DFT results

Li7Fe4VO12 (lithium iron vanadium oxide) [C2, No. 5] by PBE+U => E_form -2.11 eV atom⁻¹
TaSbO5 [Cmmm, No. 65] by GGA-PBE => E_form -1.97 eV atom⁻¹
CuSnO2 (copper tin oxide) [Imma, No. 74], +1% equibiaxial strain in (100) by GGA-PBEsol => cell parameter a 5.308 angstrom, unit cell dimension b 5.464 angstrom, c-axis lattice parameter 9.364 angstrom, mass per unit volume 5.240 g cm⁻³, mean nearest-neighbour distance 2.010 angstrom, shortest O nearest-neighbour distance 1.934 angstrom
rutile SnO2 [P42/mnm], +1% biaxial strain in the (001) plane by rigid-ion Morse (force field) => V/N 12.1 Å³ per atom [lab value: unstrained SnO2 (P42/mnm): volume 11.97 Å³/atom (diffraction)]
Ge2ZrTiO6 [Amm2, No. 38] by r2SCAN+rVV10 (remark: doubtful) => hole effective mass (harmonic mean over directions) 0.684 m₀
C, 2D slab, +1% in-plane uniaxial strain perpendicular to the shortest lattice vector by AM05 => lowest zone-centre optic mode frequency (negative when imaginary) 878.1 cm^-1
CeB3C3 [R3m] by CHGNet 0.3.0 (machine-learned potential) (remark: doubtful: it relaxed to a cell whose proportions differ from the given one's by over 8%) => V/N 9.5 Å³ per atom
Si8C3Ge5 [Cm, No. 8] by GGA-PBEsol => cell parameter a 23.85 angstrom, unit cell dimension b 3.515 angstrom, c-axis lattice parameter 6.431 angstrom, mass per unit volume 3.861 g cm⁻³, mean nearest-neighbour distance 2.116 angstrom, interaxial angle β in the conventional cell 95.37 degrees